When HoAu3 (Pmmn) is measured, the volume is 19.13 Å³/atom (diffraction). According to BEEF-vdW, HoAu$_3$ (Pmmn, no. 59) has a mean atomic volume of 20.6 Å³/atom. When RuP4 (P-1) is measured, the band gap is 0.64 eV (h, triclinic, powder, 400 to 550 K, thermal gap, twice the resistivity activation energy, resistivity vs temperature). According to HSE06+D3, β-RuP$_4$ has a computed smallest valence-to-conduction band separation at the same k-point of 2.18 eV. According to GGA-PBEsol, 2-MnP$_4$ has a heat of formation of -0.46 eV/atom. Measurements on MnBr2 (P-3m1) find an ordered moment of 5 μB (trigonal, for Mn, 1.35 K). At the PBE+D3 level, MnBr$_2$ (P-3m1, no. 164) (remark: D3 may have made this false) shows a μ$_{spin}$(Mn) of 4.36 μB. According to LDA, Lu5In3 (P63/mcm) has a unit-cell parameter a of 8.645 Å and a unit-cell edge length c of 6.141 Å. In the lab, Bi4Ge3O12 (I-43d) shows a = 10.52 Å. At the BEEF-vdW level, Bi$_4$Ge$_3$O$_{12}$ (I-43d, no. 220) shows a unit-cell parameter a of 10.763 Å. At the rev-vdW-DF2 level, La3Si2 (P4/mbm) shows a mean atomic volume of 27.4 Å³/atom. At the GGA-PBEsol level, CsGdCdSe$_3$ (Cmcm, no. 63) shows a μ$_{spin}$(Gd) of 6.88 μB.